DFT results

DFT (PBEsol) predicts that FeRh4 (I4/m) (remark: not the ground state) has an elastic modulus C13 of 195.0 GPa, an elastic modulus C33 of 369.6 GPa, an elastic modulus C44 of 180.6 GPa, a highest zone-center phonon frequency of the computed cell of 235.2 cm⁻¹, a maximum local spin moment of 2.781 Bohr magnetons and a Poisson's ratio ν_H in the Hill approximation of 0.270.
PET-OMat-S (machine-learned potential) gives Mg3VO4 (P2/c) (-3.6% biaxial strain in the (100) plane, other dimensions held) (remark: without LO-TO splitting) a highest optical phonon frequency at Γ of 610 cm⁻¹.
rev-vdW-DF2 gives boron nitride (F-43m) an average volume per atom of 5.9 Å3/atom. Measurements on it find a volume of 5.91 Å³/atom (diffraction).
DFT (PBEsol) gives Sr2PdPtO6 (P312) a static dielectric constant of 10.3.